Formula & Space group & Case & Method & Calculated bandgap energy [eV] & measured \\
\hline
(11-20) ordered GaP$_{0.2}$As$_{0.8}$ surface & R3m, rhombohedral & 6.0 Å thick & DFT (PBE) & 0.4 & bulk GaP0.2As0.8 (alloy, F-43m): band gap 1.65 eV (300 K, direct, electroreflectance) \\
cobalt diphosphide (CoP$_2$) & P2$_1$/c, monoclinic & (010) slab, 5.5 Å thick & PW91 & 0.4 & bulk CoP2 (P21/c): band gap 0.34 eV (powder, temperature dependence of resistivity) \\